Formula  Space group  Case  Functional  Theoretical minimum direct band gap [eV]  lab value
zinc-blende aluminum monophosphide(110) slab  -  7.7 Å film  r2SCAN0  3.382  bulk AlP (zincblende, F-43m): smallest direct gap = 3.63 eV (4 K, optical)
sphalerite-type cadmium(II) selenide(110) slab  -  4.4 Å film  revPBE  1.936  bulk CdSe (zincblende, F-43m): band gap = 1.7 eV (300 K)
ordered Hf0.5Zr0.5S2  C2/m, No. 12  two-dimensional structure, 2 layers  revTPSS  1.082  -
anatase-type ZrO2  I41/amd  (110) surface, 5.6 Å film  HSE06@PBE  5.820  bulk ZrO2 (monoclinic, P21/c): smallest direct gap = 5.3 eV (electron energy loss spectroscopy)
AlNbO4 (aluminum orthoniobate)  Cmmm, No. 65  (100) slab, 9.5 Å film  HSE06 hybrid DFT  0.896  -
Cd6S3Se2Te(10-10) slab  P31m, No. 157  13.0 Å film  r2SCAN meta-GGA  1.672  -
monoclinic HfO2  P21/c  (010) surface, 10.3 Å film  vdW-DF-cx  1.525  bulk HfO2 (monoclinic, P21/c): smallest direct gap = 5.61 eV (powder, 300 K, diffuse reflectance)
ordered Sc0.5Al0.5N  R3m, No. 160  -  HSEsol  4.399  -